First-principles data

[optB88-vdW] ZnCuIrFe (F-43m): magnetization M = 0.79 μ_B/atom
[AM05] FeTe (iron(II) telluride) (P63/mmc): magnetization M = 0.70 μ_B/atom
[PBEsol] Ba2MnZn2As2O2 (I4/mmm), spins ferromagnetic: magnetization M = 0.52 μ_B/atom
[r²SCAN] MnNi6Al (P4/mmm): magnetization M = 0.79 μ_B/atom; vs experiment: Mn0.5Al0.5Ni3 (alloy, Pm-3m): saturation moment per atom = 0.465 μB (Spontaneous magnetisation extrapolated to 0 K)
[PBE+U] Sr3Ir2CrO9 (Cmcm): magnetization M = 0.20 μ_B/atom
[r²SCAN] FeScGe (I4/mmm), spins alternating (001) planes (remark: doubtful: it relaxed to a cell whose proportions differ from the given one's by over 8%): magnetization M = 0.00 μ_B/atom
[rVV10] USSe (Pnma), +1.5% uniaxial strain along [100]: magnetization M = 0.67 μ_B/atom; vs experiment: unstrained USSe (Pnma): saturation moment per atom = 0.3633 μB (2 K, SQUID magnetometry)
[rev-vdW-DF2] Mn2Cl2BrI (R3m), +1% uniaxial strain along [0001], other dimensions held: magnetization M = 1.67 μ_B/atom